Computed values

alpha-LiGaO2 (R-3m, #166)
functional: the RPA on the volume (on PBEsol's orbitals)
V_RPA: 8.86 Å³ per atom
expt.: LiGaO2 (Pna21): volume 10.75 Å³/atom (diffraction)

NaGaH4 (Ama2)
functional: HSE06
calculated band-gap energy: 6.08 eV

hexagonal CsMgBr3 (P63/mmc, #194)
functional: G₀W₀@r²SCAN
minimum direct G0W0 band gap (r2SCAN starting point): 7.04 eV
lowest direct bandgap relative to the fundamental bandgap (one-shot GW from r2SCAN): 0.00 eV

orthorhombic BaMgSiS4 (I222, #23)
functional: r²SCAN+rVV10
volume per atom: 25.5 Å³ per atom

elpasolite K2NaVF6
functional: r²SCAN
volume per atom: 14.2 Å³ per atom

orthorhombic CePtSi (Imm2, #44)
functional: r²SCAN
calculated band-gap energy: 0.00 eV
expt.: CePtSi (I41md): band gap 0 eV (a metal, no gap)

NaCuAl2Te4 (I-4)
functional: HSEsol
calculated band-gap energy: 2.27 eV

triclinic CuPtF6 (P-1, #2)
functional: PBE
volume per atom: 13.2 Å³ per atom